Simulation summary

DFT (PBEsol) run on Hf3TiO8 (space group I-42m) finished: unit-cell parameter a = 4.985 Å, lattice constant c = 10.29 Å, crystallographic density Dx = 9.237 g/cm^3, average distance from each atom to its closest neighbor = 1.970 Å
DFT (PBEsol) run on NiCo2Ti3Si3 (space group Amm2), -1.5% uniaxial strain along [100] finished: atomic volume = 12.6 Å3/atom
revTPSS run on MoWSi (space group P3m1) finished: average DOS within approximately ±0.2 eV of the Fermi level = 0.775 states/eV per atom, Fermi velocity averaged over the Fermi surface = 3.331 10⁵ m/s
DFT (PBEsol) run on ordered Mg0.125Cd0.375Zn0.5O (space group P3m1), +2% biaxial strain in the (0001) plane finished: atomic volume = 13.6 Å3/atom
PBE+D3(BJ) run on ordered WS1.5Se0.5 (space group P-3m1) finished: atomic volume = 18.0 Å3/atom
DFT (PBEsol) run on germanium telluride (space group F-43m) finished: atomic volume = 36.3 Å3/atom; vs experimental value: GeTe (Fm-3m): volume = 27.27 Å³/atom (diffraction)
GW (G0W0 from PBE) run on VTl3Se4 (space group I-43m), -4.5% biaxial strain in the (001) plane finished: theoretical bandgap = 1.73 eV
r2SCAN+rVV10 run on In2Sc5N7 (space group I4/mmm) finished: theoretical bandgap = 0.56 eV
DFT (PBE) run on Al2Ti5C3 MAX phase, -3% biaxial strain in the (0001) plane finished: unit-cell parameter a = 2.982 Å, lattice constant c = 49.29 Å, crystallographic density Dx = 4.321 g/cm^3, average distance from each atom to its closest neighbor = 2.236 Å, shortest Al nearest-neighbour distance = 2.881 Å, first-shell Al bond distance (max.) = 2.982 Å; vs experimental value: unstrained Al2Ti5C3 (R-3m): a = 3.064, c = 48.23 Å (powder, X-ray diffraction)
DFT (LDA) run on GeBiSbSe4, isolated sheet (remark: doubtful: the gap is so narrow that the bands may be crossed or inverted) finished: theoretical bandgap = 0.05 eV
DFT (PBEsol) run on PdPtRb4 (space group R-3m) finished: theoretical lowest direct bandgap = 1.024 eV
DFT (PBE) run on Cr2WMoN4 (space group P3m1), +0.8% biaxial strain in the (0001) plane finished: εzz (z normal to the (0001) plane) = -0.400 %
DFT (r2SCAN) run on ordered Si3.5Ge0.5C3 (space group Cm), at 8 GPa finished: atomic volume = 11.4 Å3/atom
DFT (r2SCAN) run on Si4C (space group Cm), +1% biaxial strain in the (0001) plane, other dimensions held finished: average distance from each atom to its closest neighbor = 2.103 Å, shortest C nearest-neighbour distance = 1.886 Å, first-shell C bond distance (max.) = 2.138 Å
PET-OMAD-S (machine-learned potential) run on GaScAlN3 (space group I4mm) finished: elastic modulus C44 = 184.7 GPa, Poisson's ratio (Hill) = 0.216, longitudinal wave velocity of the polycrystalline aggregate = 8.886 km s⁻¹, speed of sound (shear waves, polycrystal) = 5.345 km s⁻¹, θD from the mean sound velocity = 823.9 K
PBE+U run on Pb2Ni6Gd3 (space group Im-3m) finished: unit-cell parameter a = 9.290 Å
DFT (PBEsol) run on cuprite (cuprous oxide) finished: atomic volume = 12.7 Å3/atom; vs experimental value: volume = 12.96 Å³/atom (diffraction)
DFT (PBEsol) run on Ni5Ge3 (space group C2/c), -1% biaxial strain in the (100) plane finished: atomic volume = 11.9 Å3/atom
DFT (PBEsol) run on BaCO3 (space group R3m) finished: atomic volume = 14.9 Å3/atom; vs experimental value: BaCO3 (Pnma): volume = 15.23 Å³/atom (diffraction)
DFT (PBEsol) run on NbCd2ScO6 (space group P4/mmm) finished: atomic volume = 12.7 Å3/atom
r2SCAN+rVV10 run on ordered MoS1.5Te0.5 (space group Imm2) finished: theoretical bandgap = 0.54 eV
MACE-MPA-0 (machine-learned potential) run on ScMnNi4In2 (space group R-3m), -1.5% biaxial strain in the (0001) plane finished: atomic volume = 14.5 Å3/atom
DFT (PBE) run on VNbO5 (space group Cm), +2.25% shear strain between [010] and [100] finished: average electron effective mass = 1.57 m₀
DFT (LDA) run on NbMn2Al (space group Fm-3m) finished: net spin moment = 0.49 Bohr magnetons per atom
DFT (r2SCAN) run on VTaTiSi6 (space group P2), +2% biaxial strain in the (100) plane, other dimensions held (remark: doubtful) finished: strain energy = 15.57 meV/atom
PET-OMAD-S (machine-learned potential) run on ordered AlP0.5Sb0.5 (space group R3m), -0.5% biaxial strain in the (10-10) plane (remark: without LO-TO splitting) finished: highest-frequency Γ mode without LO–TO splitting = 414 cm⁻¹
DFT (PBE) run on vanadium diselenide, isolated sheet finished: unit-cell parameter a = 3.345 Å, average distance from each atom to its closest neighbor = 2.494 Å, thickness between the outermost atoms = 3.156 Å
RPBE run on PdCo2RuSi8 (space group P4/mmm) finished: theoretical bandgap = 0.00 eV
B3LYP run on HgCd5S3Te3 (space group P3m1) finished: theoretical bandgap = 0.74 eV
GFN1-xTB (tight binding) run on ordered In0.25Ga0.75N (space group P-4m2), +2.4% biaxial strain in the (001) plane (remark: without LO-TO splitting) finished: highest-frequency Γ mode without LO–TO splitting = 474 cm⁻¹
SevenNet-l3i5 (machine-learned potential) run on Ga5AlN6 (space group Cm) finished: Voigt–Reuss–Hill shear modulus = 97.50 GPa, Hill Young's modulus EH = 246.9 GPa, Poisson's ratio (Hill) = 0.266, empirically estimated Vickers hardness = 14.72 GPa, longitudinal wave velocity of the polycrystalline aggregate = 7.449 km s⁻¹, speed of sound (shear waves, polycrystal) = 4.206 km s⁻¹
DFT (PBEsol) run on WC-type tantalum carbide finished: average DOS within approximately ±0.2 eV of the Fermi level = 0.806 states/eV per atom, Fermi velocity averaged over the Fermi surface = 3.766 10⁵ m/s